MnRu₂Y₂ in Immm | r2SCAN meta-GGA | a-axis lattice constant: 4.208 angstrom | unit-cell edge length b: 5.576 angstrom | unit cell dimension c: 8.601 angstrom | theoretical density: 7.157 g/cc | ⟨d_NN⟩: 2.717 angstrom
Hf2Ti2In in Pmmm, -1% biaxial strain in the (001) plane | DFT (PBEsol) (remark: doubtful) | energy difference ΔE with respect to the unstrained lattice: 2.240 meV atom⁻¹
Ce₂Ir₃PdSi₄ in P4̄m2 | SevenNet-0 (machine-learned potential) | second-order elastic constant C44: 33.76 GPa | ν (Hill average): 0.408 | longitudinal sound speed in the polycrystalline material: 4.446 km/s | polycrystalline transverse sound velocity: 1.751 km/s | θ_D^el: 227.9 K
dreyerite (bismuth vanadate), +0.75% axial strain in the [001] direction | TASK | calculated bandgap: 3.22 eV
AuPd in Fd3̄m | SCAN (remark: doubtful: it includes the strain energy of another functional's geometry) | total energy with respect to the R3̄m-ordered phase: -1.559 meV atom⁻¹
Cs2CuAuCl6 in I4/mmm | DFT (PBEsol) | average volume per atom: 26.9 Å^3/atom
MoNb₂ReSe₈ in P3m1, keeping the Nb₂MoReS₈ lattice | r2SCAN meta-GGA | magnetization M: 0.16 μB/atom
Al₄Ga₄SSe₇ in P3m1, +4.5% (0001) biaxial strain, out-of-plane dimension fixed | r²SCAN+D3(BJ) | calculated bandgap: 0.59 eV
Si₄TiWZr₂ in Pm, (001) biaxial strain, ε = +0.75% | r2SCAN meta-GGA | a-axis lattice constant: 5.155 angstrom | unit-cell edge length b: 3.768 angstrom | unit cell dimension c: 6.616 angstrom | theoretical density: 6.807 g/cc | ⟨d_NN⟩: 2.538 angstrom | shortest W–X distance (X in the first shell): 2.591 angstrom
C18H4F4N4Se4 in P-1, on the lattice of C18H4F4N4S4 | HSE06+D3 (remark: doubtful) | electron effective mass m*: 1.94 m₀
LaYbSe2S in Cmc21, +2.25% uniaxial strain along [010] | r2SCAN meta-GGA (remark: 4f levels left out) | calculated smallest direct gap: 1.343 eV
BaAuAgGe2 in I-4m2 | TM | average volume per atom: 22.0 Å^3/atom
Ti2Sb in Pnma | MS0 | average volume per atom: 18.6 Å^3/atom
AgIn₃Ir₂Y₃ in P6̄2m, at 2 GPa | r2SCAN meta-GGA | average volume per atom: 21.4 Å^3/atom
Ru2Rh3Ag3 in Pmm2 | HSE06 hybrid DFT (remark: doubtful: it includes the strain energy of another functional's geometry) | formation energy from the elements: 0.34 eV atom⁻¹
Zr3CrSe6 in R-3 | PET-OMat-S (machine-learned potential) | compression modulus: 48 GPa
Cu₃V in Fm3̄m | OFR2 | formation energy from the elements: 0.15 eV atom⁻¹
C₆Hf₃Si₂W in P3m1 | MACE-MPA-0 (machine-learned potential) (remark: without LO-TO splitting) | highest Γ-point phonon frequency: 747 1/cm
CoMn₄Ta₅ in P4/mmm | DFT (PBEsol) | formation energy from the elements: -0.24 eV atom⁻¹
PtS₆Zr₂ in P3̄1m | vdW-DF3-opt1 | average volume per atom: 21.4 Å^3/atom
BaAu5Zn in I-4m2 | vdW-DF-cx | electronic density of states near the Fermi level (within about 0.2 eV): 0.374 states/eV per atom
FeMoO₆Pb₂ in P4/mmm | PET-OMat-S (machine-learned potential) (remark: without LO-TO splitting) | highest Γ-point phonon frequency: 750 1/cm
Zr2Fe2Cu in C2/c | SOGGA11 | electronic density of states near the Fermi level (within about 0.2 eV): 1.079 states/eV per atom
Hf₂O₅Ti in Cmc2₁, at 8 GPa | DFT (PBEsol) | magnetization M: 0.08 μB/atom
tin monoxide (SnO) in Pmn2₁, (100) biaxial strain, ε = -1% | CHGNet 0.3.0+D3(BJ) (machine-learned potential) | average volume per atom: 18.4 Å^3/atom [expt.: unstrained SnO (P4/nmm): volume 17.46 Å³/atom (diffraction)]
CO2 in P42/mnm, at 2 GPa | DSH | calculated bandgap: 11.63 eV
titanium tritelluride (TiTe₃) in P4/mmm, +2% (110) biaxial strain, out-of-plane dimension fixed | DFT (PBEsol) | ⟨d_NN⟩: 3.011 angstrom | shortest Te–X distance (X in the first shell): 3.011 angstrom | distance from tellurium to the furthest atom in its first coordination sphere: 3.087 angstrom
AgInS in R3̄m | r2SCAN meta-GGA | average volume per atom: 24.4 Å^3/atom
AgCu₄Ir₃ in Cm, (001) biaxial strain, ε = -1% | HSE06 hybrid DFT | calculated bandgap: 0.00 eV
Hf₃O₈Zr in P1̄ | HSE06 hybrid DFT | formation energy from the elements: -3.60 eV atom⁻¹
O₄Rb₃Tc in I4̄2m, +1% axial strain in the [100] direction | DFT (PBEsol) | energy difference ΔE with respect to the unstrained lattice: 0.301 meV atom⁻¹ | σ (uniaxial, tension positive): 0.484 GPa
Mg2C3 in Pnnm | LMBJ | electron effective mass m*: 0.52 m₀